Formula	Space group	Case	Theory	Remark	Result	lab value
Cd4ZnSe2Te3	Imm2	-	PET-OMat-S (machine-learned potential)	-	incompressibility 40 GPa	-
BiSBr	P21/m, no. 11	biaxial ε_∥ = -1.6%, (100) plane	HSE06+D3	without LO-TO splitting	highest phonon wavenumber at q = 0 (without LO–TO splitting) 272 cm⁻¹	BiSBr (Pnma): highest zone-centre phonon = 287 cm⁻¹ (at room temperature, by Raman spectroscopy, on crystals)